Calculated properties

Fe5Mn2 in R-3m
functional: MEAM (force field)
volume per atom: 12.0 Å³ per atom

Ti2ZrHf2N5 in Imm2, biaxially strained by +1.6% in the (100) plane
functional: MACE-MPA-0 (machine-learned potential)
volume per atom: 11.3 Å³ per atom

Zn2MgS2Se in P3m1
functional: LDA
volume per atom: 20.6 Å³ per atom

InGaSb2 in P3m1
functional: PET-MAD-S 1.6 (machine-learned potential)
volume per atom: 32.0 Å³ per atom

FePtNi3 in I4mm, -1% biaxial strain in the (001) plane
functional: PBE
volume per atom: 12.1 Å³ per atom

Ti2ZrPb3O9 in P4mm
functional: PBEsol
volume per atom: 13.1 Å³ per atom

CdCl2 in R-3m, +1% uniaxial strain along [11-20]
functional: PET-OMat-S+D3(BJ) (machine-learned potential)
volume per atom: 25.3 Å³ per atom
expt.: unstrained CdCl2 (R-3m): volume = 24.94 Å³/atom (diffraction)

LiNCO in R3m
functional: LDA
volume per atom: 9.9 Å³ per atom

InCaAs in P3m1
functional: PBE
volume per atom: 28.4 Å³ per atom

CuAl2-type NiZr2
functional: PBE
volume per atom: 18.5 Å³ per atom
expt.: volume = 18.32 Å³/atom (diffraction)

SnTeO4 in Cmmm, under 15 GPa pressure
functional: SevenNet-0 (machine-learned potential)
volume per atom: 12.6 Å³ per atom

Nb2TaC3 in P-6m2
functional: LDA
volume per atom: 11.1 Å³ per atom

PdPtGeSi in Pm
functional: PBEsol
volume per atom: 15.4 Å³ per atom

CsRbO in F-43m, -1.5% biaxial strain in the (001) plane
functional: PBE
volume per atom: 28.7 Å³ per atom

MoB2 in P63/mmc
functional: PW91
volume per atom: 9.2 Å³ per atom
expt.: MoB2 (P6/mmm): volume = 8.27 Å³/atom (diffraction)

VNbO5 in Cm, biaxially strained by -1.2% in the (001) plane
functional: r²SCAN
volume per atom: 13.0 Å³ per atom

In2Ga2SSe3 in P3m1, -2% biaxial strain in the (0001) plane
functional: r2SCAN+D3(BJ)
volume per atom: 25.5 Å³ per atom

NiPt2RuSi4 in Pm
functional: r²SCAN
volume per atom: 14.0 Å³ per atom

TiGe in F-43m
functional: PBE
volume per atom: 25.0 Å³ per atom

δ3-MoN, biaxially strained by -1% in the (0001) plane
functional: PET-OMat-S (machine-learned potential)
volume per atom: 10.0 Å³ per atom
expt.: unstrained MoN (P63mc): volume = 10.01 Å³/atom (diffraction)

Ge5OSe4 in I4/mmm
functional: PBEsol
volume per atom: 20.1 Å³ per atom

VHfSSe3 in P3m1, no spin
functional: PBE+D3(BJ)
volume per atom: 20.7 Å³ per atom

InSc4YN6 in Cm
functional: r²SCAN
volume per atom: 12.2 Å³ per atom

cubic CaCsCl3, biaxially strained by +1.5% in the (110) plane
functional: LDA
volume per atom: 29.4 Å³ per atom

Nb2LiKO6 in C2, biaxially strained by +1.6% in the (001) plane
functional: PBEsol
volume per atom: 14.2 Å³ per atom

Ti3HfO8 in P-4m2, biaxially strained by -1% in the (100) plane
functional: SevenNet-0+D3(BJ) (machine-learned potential)
volume per atom: 12.0 Å³ per atom

white tin (Sn)
functional: PET-OMAD-S (machine-learned potential)
volume per atom: 26.8 Å³ per atom
expt.: volume = 27.06 Å³/atom (298 K, diffraction)

Ga2Ge2O7 in C2/c
functional: PET-OMAD-S (machine-learned potential)
volume per atom: 12.1 Å³ per atom

GaAuSeTe in P3m1
functional: PET-MAD-S 1.6 (machine-learned potential)
volume per atom: 27.6 Å³ per atom

Pt3Co3Hf2B2 in P4mm
functional: MACE-MPA-0 (machine-learned potential)
volume per atom: 13.4 Å³ per atom

Al2In2BiAs2Sb in Pmm2
functional: PBE+D3
volume per atom: 29.5 Å³ per atom

MoW in Cmme, biaxially strained by +0.8% in the (001) plane
functional: EAM (force field)
volume per atom: 15.9 Å³ per atom